formula  space group  system  method  remark  volume per atom [Å³/atom]  observed
FeHgNNi2  P4/mmm  -  MACE-MPA-0 (machine-learned potential)  -  12  -
NbTiVW  F-43m  under an applied pressure of 6 GPa  PBEsol  -  15  -
Cu5Y  F-43m  -  r2SCAN  -  14  Cu5Y (P6/mmm): volume = 14.81 Å³/atom (diffraction)
MgP4  P21/c  -  PET-MAD-S 1.6+D3(BJ) (machine-learned potential)  -  19  volume = 19.46 Å³/atom (diffraction)
OS2SbY  P4/nmm  -  r2SCAN+D3(BJ)  -  20  -
Ca2PbSb2  Immm  -  HISS  -  30  -
Ge4Mg7Zn  P-43m  -  HSE06  -  21  -
LaMoN3  Pmc21  +0.8% uniaxial deformation along [010]  PBEsol  -  13  -
Pt2S2Se3SnTe  Cm  -  r2SCAN+D3(BJ)  -  23  -
CoGa2LaZn  I-4m2  -  HSE06  -  19  -
Cu2SiO4  I-42d  +0.8% biaxial strain in the (001) plane  PET-OMat-S (machine-learned potential)  -  12  -
Cl8HfZr3  R3m  -  BEEF-vdW  -  23  -
NbRuTa2  P4/mmm  -  PBEsol  -  16  -
Ag2PbS2Se2Sn  C2  -  r2SCAN  -  26  -
B2NP  Pmc21  -  GAM  -  9  -
MnSn2 (manganese distannide)  P4/mmm  -  HSE06  not the ground state  25  MnSn2 (I4/mcm): volume = 20.13 Å³/atom (diffraction)